Compound; Symmetry; Method; Computed band gap [eV]; observed
Cu6SeS2; Fd-3m, #227; HSE06 hybrid DFT; 0.3; -
Ta2Si3N6; R-3m; r2SCAN meta-GGA; 1.4; -
Mg4ZrS5; P63/mmc; DD-RSH-CAM with spin-orbit coupling; 0.8; -
K2LiVO4; Cmc21, #36; r2SCAN meta-GGA; 4.3; -
GaN; P42/mnm, #136; HSE06 hybrid DFT; 3.2; GaN (P63mc): band gap 3.4 eV (bulk)
TlOCN; Ima2, #46; r2SCAN meta-GGA; 2.8; -
KIrO2; R-3m, #166; HSE06 hybrid DFT; 3.4; -
InGa3N4; Pmn21, #31; HSE06 hybrid DFT; 2.3; InGa3N4 (alloy, P63mc): band gap 2.55 eV (film, 105 nm, 295 K, optical transmission)
TiGe3O8; C2/m, #12; an optimally tuned hybrid with spin-orbit coupling; 4.2; -
ZnNiB2O5; P-1, #2; HSE06 hybrid DFT; 5.5; -
PuV2O7; Pa-3, #205; HSE06 hybrid DFT; 3.0; -
Zr2TiN4; Pnma, #62; r2SCAN meta-GGA; 1.3; -